First-principles data

When V3S [P42/nbc] is calculated with r2SCAN, the volume is 12 Å³/atom. Experimentally, V3S (I-42m) has a volume of 12.86 Å³/atom (diffraction).
We ran r2SCAN+rVV10 on orthorhombic Ag3GaI4 [Pmna, No. 53] and found that its volume is 34 Å³/atom.
We ran r2SCAN on orthorhombic U3N5 [Cmcm, No. 63] and found that its volume is 17 Å³/atom.
We ran r2SCAN on ZrRuO4 [P2/c] and found that its volume is 12 Å³/atom.